First-principles data

Task: estimate the PBE result for palladium tin silicide (Pd4Sn3Si) in R3.
Answer: DOS within ~0.2 eV of E_F 0.428 states/eV per atom

Q: What does PET-MAD-S 1.6 (machine-learned potential) give for rutile TaO2 in P42/mnm (-0.5% biaxial strain in the (001) plane)?
A: The cell volume per atom is 11.6 Å3/atom.
As measured, unstrained TaO2 (I41/a) has a volume of 11.31 Å³/atom (diffraction).

Task: estimate the vdW-DF-cx result for SrCaF4 in P4/nmm.
Answer: cell volume per atom 14.9 Å3/atom

Q: What does PBEsol give for Ti8Mo4CN3 in P-3m1 (on the lattice of Zr8Mo4CN3)?
A: The calculated band-gap energy is 0.00 eV.

Task: estimate the PBE result for InGaTe3 in C2/m (remark: doubtful).
Answer: DOS within ~0.2 eV of E_F 0.258 states/eV per atom

Task: estimate the RPBE result for indium scandium oxide (InScO3) in C2/m.
Answer: average electron effective mass 0.42 m_e

Task: estimate the PBE result for K2Hg3Ge2S8 in C2 (+1.12% shear strain between [001] and [010]).
Answer: energy relative to the unstrained structure 0.080 meV atom⁻¹ and σ_shear 0.093 GPa

Q: What does PBEsol give for a two-dimensional structure of SnBiSbTe4 (+3% uniaxial strain in its plane, at right angles to a shortest lattice vector)?
A: The calculated smallest direct gap is 0.789 eV.

Q: What does PBE give for Ge3Si3N8 in Pm (-0.5% uniaxial strain along [100])?
A: The cell volume per atom is 11.6 Å3/atom.

Task: estimate the PBE+D3(BJ) result for 1T-HfS2 in P-3m1.
Answer: total (electronic + ionic) dielectric constant 30.2
As measured, it has a static permittivity of 23.1 (in the basal plane, infrared reflectivity).

Task: estimate the LDA result for manganese selenide (MnSe) in Pmc21 (-3% uniaxial strain along [100], other dimensions held).
Answer: largest local magnetic moment (spin contribution) 3.653 μ_B, energy relative to the unstrained structure 4.539 meV atom⁻¹ and tension-positive uniaxial stress -2.174 GPa

Q: What does PBE give for Ta3VO8 in P2/m?
A: The cell volume per atom is 11.7 Å3/atom.

Task: estimate the GLLB-SC result for Ba3MgNb2O9 in P-3m1 (at 7.5 GPa).
Answer: average electron effective mass 0.87 m_e

Q: What does r²SCAN give for intermetallic NiCuAl2 in P4/mmm (remark: without LO-TO splitting)?
A: The highest Γ-point phonon frequency is 361 cm-1.

Q: What does PBE give for ZrTiGeSi3 in C2?
A: The DOS within ~0.2 eV of E_F is 0.362 states/eV per atom.

Task: estimate the vdW-DF-cx result for lanthanum yttrium scandium oxide (LaYSc2O6) in Cm.
Answer: m_h* (harmonic average over directions) 1.786 m_e

Q: What does PBE give for zinc-blende CuCl in F-43m (+3% uniaxial strain along [110]) (remark: doubtful)?
A: The mean transverse normal strain is -1.171 %.

Q: What does PBE give for Al2AsSb in Cm (Cm order with 44% unlike pairs)?
A: The E_rel (reference: Cm ordering, 61% unlike pairs) is 8.852 meV atom⁻¹.

Q: What does MACE-MPA-0 (machine-learned potential) give for Hf2Ti2CN3 in Pmm2 (+3.6% shear strain between [010] and [001])?
A: The energy relative to the unstrained structure is 6.272 meV atom⁻¹ and the σ_shear is 5.160 GPa.

Task: estimate the PBEsol result for B2 MnPd (+1% uniaxial strain along [001]).
Answer: largest local magnetic moment (spin contribution) 3.765 μ_B, energy relative to the unstrained structure -1.044 meV atom⁻¹ and tension-positive uniaxial stress -2.206 GPa
In experiments on unstrained MnPd (P4/mmm), the ordered moment is 4.4 μB (for Mn, neutron diffraction).

Q: What does PBE give for potassium lanthanum ruthenium oxide (KLaRu2O6) in P4/mmm (+2.25% shear strain between [100] and [001]) (remark: doubtful)?
A: The spin polarization ratio near the Fermi energy is 12.77 % and the largest local magnetic moment (spin contribution) is 0.338 μ_B.

Q: What does GLLB-SC give for Si2GeO6 in C222 (+1% biaxial strain in the (100) plane)?
A: The calculated band-gap energy is 7.87 eV.

Q: What does PBEsol give for hafnium vanadium niobium nitride (HfVNb2N4) in P2/m?
A: The E_form is -1.38 eV/atom.

Task: estimate the HSE06 result for cubic CsSnBr3 in Pm-3m (+0.8% biaxial strain in the (001) plane).
Answer: calculated band-gap energy 1.14 eV